{"formula": "Ca3Al2O6", "sg": "P1", "xc": "HSE06", "calculated minimum direct band gap [eV]": 5.46}
{"formula": "SmGa", "sg": "Cmcm", "xc": "r²SCAN", "formation energy from the elements [eV atom⁻¹]": -0.72}
{"formula": "Ga2AlN3 (100) surface", "sg": "Cmc2_1", "xc": "r²SCAN", "VBM depth below vacuum [eV]": 6.14}
{"formula": "Mg2CdZnO4", "sg": "I-42m", "xc": "G₀W₀@r2SCAN", "calculated G₀W₀ quasiparticle band gap [eV]": 3.67}
{"formula": "Lu15YO16Se8 (010) surface", "sg": "Cm", "xc": "r²SCAN", "γ_surf [J/m^2]": 1.12}
{"formula": "DyFeCo3Ga", "sg": "Cccm", "xc": "r²SCAN", "remark": "4f moments left out", "max. atomic moment [Bohr magnetons]": 2.71, "magnetization [T]": 0.93, "absolute DOS spin polarization at EF [%]": 23, "magnetic energy difference ΔE = E_other − EFM (lowest-energy other order) [meV per magnetic atom]": 106.5}
{"formula": "Nb4AlC3", "sg": "P6_3/mmc", "xc": "r²SCAN", "mass per unit volume [g/cm^3]": 6.95, "energy above the convex hull of competing phases [meV atom⁻¹]": 12, "cohesive energy [eV atom⁻¹]": 7.17, "N(EF) [per eV per atom]": 0.28, "experimental value": "density = 6.98 g/cm³"}
{"formula": "Bi2GeO5 (111) surface", "sg": "Cmc2_1", "xc": "r²SCAN", "γ_surf [J/m^2]": 0.87}
{"formula": "NaBaGaS3", "sg": "Pnma", "xc": "an estimate of Ce³⁺'s light (PBEsol ΔSCF and a learned potential's force constants, scaled to measurement)", "estimated Ce³⁺ 5d–4f photoluminescence (PL) energy [eV]": 2.82}
{"formula": "Y24Al7MoO48", "sg": "P1", "xc": "r²SCAN", "mass per unit volume [g/cm^3]": 5.03, "energy above the convex hull of competing phases [meV atom⁻¹]": 47, "cohesive energy [eV atom⁻¹]": 6.99}
{"formula": "Eu2Mo3O12", "sg": "C2/c", "xc": "r²SCAN", "B0 [GPa]": 65}
{"formula": "CaLaGaTiO6", "sg": "Pc", "xc": "r2SCAN+U", "formation energy from the elements [eV atom⁻¹]": -3.25}
{"formula": "LiSi3P3", "sg": "Pmc2_1", "xc": "r²SCAN", "hydrogenic donor binding energy [meV]": 52.2, "hydrogenic donor radius [Å]": 9.4, "static dielectric constant for point-charge screening": 13.7}
{"formula": "NaScTiO4", "sg": "Pnma", "xc": "the study of doping limits (r2SCAN+rVV10, against HSE06's band edges)", "p-type doping limit relative to the valence band maximum [eV]": 2.30, "n-type doping limit below the conduction band minimum [eV]": 0.49, "min(n-type doping limit below CBM, p-type doping limit above VBM) [eV]": 0.49}
{"formula": "Hg2CdTe2S", "sg": "P3m1", "xc": "HSE06", "calculated minimum direct band gap [eV]": 0.17, "calculated E_gap with SO coupling [eV]": 0.00}
{"formula": "BiCoC3O3", "sg": "I4_1/amd", "case": "Ni substituting for Co", "xc": "r2SCAN+rVV10, against HSE06's band edges", "EC − ED [eV]": 0.87, "depth of the deepest CTL from the closest band edge [eV]": 0.87, "defect-related photoluminescence (PL) peak energy [eV]": 1.05, "classical capture barrier [eV]": 0.85}